Task: estimate the r²SCAN result for VCu3SeS3 in R3m.
Answer: volume 20.0 Å³ per atom

Task: estimate the GGA-PBEsol result for Al2CoTa in Fmmm (uniaxial strain ∥ [010]: +0.8%).
Answer: volume 14.4 Å³ per atom

Q: What does MACE-MPA-0 (machine-learned potential) give for HfVCN in R3m?
A: The volume is 10.5 Å³ per atom.

Task: estimate the SevenNet-l3i5 (machine-learned potential) result for 8H-ZnS in P63mc (+2% biaxial strain in the (0001) plane).
Answer: volume 20.8 Å³ per atom
In the lab, unstrained ZnS (8-layer polytype, P63mc) shows a volume of 19.71 Å³/atom (diffraction).

Task: estimate the GGA-PBEsol result for cubic LaAlO3 in Pm-3m.
Answer: volume 10.7 Å³ per atom
When LaAlO3 (Pm-3m) is measured, the volume is 11.08 Å³/atom (diffraction).

Q: What does SevenNet-0 (machine-learned potential) give for NbTiLaLiO6 in F-43m?
A: The volume is 12.5 Å³ per atom.

Task: estimate the DFT-LDA result for Mn3Ca2Ba2HgO8 in P4/mmm.
Answer: volume 13.8 Å³ per atom

Task: estimate the GGA-PBEsol result for MnVAsP in P3m1 (at 1.5 GPa).
Answer: volume 13.3 Å³ per atom

Q: What does GGA-PBEsol give for Pt2Al9 in P21/c (+2.25% biaxial strain in the (001) plane)?
A: The volume is 16.7 Å³ per atom.

Q: What does EAM (force field) give for dhcp Co in P63/mmc?
A: The volume is 11.2 Å³ per atom.
When Co (Fm-3m) is measured, the volume is 11.13 Å³/atom (291 K, diffraction).

Task: estimate the r²SCAN result for Pb3Na in P4/mmm.
Answer: volume 29.2 Å³ per atom
Experiment gives Pb3Na (Pm-3m) a volume of 28.93 Å³/atom (diffraction).

Q: What does Tersoff (force field) give for ordered Ge0.1875Si0.8125 in Cm (uniaxial strain ∥ [100]: -1%)?
A: The volume is 20.4 Å³ per atom.